Computed values

With HSEsol, we obtain for AgAl₂₃Sn₁₂Te₁₂ in No. 1 a theoretical energy gap of 0.94 eV.
Calculations on CsYO₂ in No. 194 with DFT-HSE06 yield a theoretical energy gap of 4.24 eV.
With DFT-r2SCAN, we obtain for Sc₂Ti₅O₁₃ in No. 63 a theoretical energy gap of 3.01 eV.
With DFT-HSE06, we obtain for Mg₇Zn₈Os(CO₃)₁₆ in No. 148 a theoretical energy gap of 2.77 eV.
With DFT-HSE06, we obtain for GaAsO₄ in No. 74 a theoretical energy gap of 3.66 eV.
With DFT-HSE06, we obtain for ordered In₀.₂₅Al₀.₇₅P in No. 121 a theoretical energy gap of 2.37 eV.
Calculations on BaSr3Ti4O12 in Im-3m with DFT-HSE06 yield a theoretical energy gap of 3.33 eV. Experimentally, Ba0.25Sr0.75TiO3 (alloy, Pm-3m) has a band gap of 3.4 eV (film, UV-vis spectrophotometry).
Calculations on Ra₂BaSrRu₂O₉ in No. 194 with DFT-HSE06 yield a theoretical energy gap of 2.77 eV.
Calculations on MgZn₂In₃Al₄SnSbN₁₂ in No. 1 with DFT-r2SCAN yield a theoretical energy gap of 1.35 eV.
Calculations on InAsS in No. 156 with DFT-HSE06 yield a theoretical energy gap of 0.25 eV.
With DFT-HSE06, we obtain for ordered Ga₀.₂Al₀.₈As in No. 4 a theoretical energy gap of 2.16 eV.
Calculations on MgHgCd2S4 in I-42m with HSEsol yield a theoretical energy gap of 2.12 eV.
With DFT-HSE06, we obtain for Gd15MnO24 in C2 a theoretical energy gap of 3.31 eV.
With r2SCAN+rVV10, we obtain for Ca₄N₂Se in No. 227 a theoretical energy gap of 1.92 eV.
With DFT-HSE06, we obtain for HgIr2Se4 in P2/m a theoretical energy gap of 0.44 eV.
With DFT-HSE06, we obtain for Bi₂Ge₂S₇ in No. 1 a theoretical energy gap of 2.63 eV.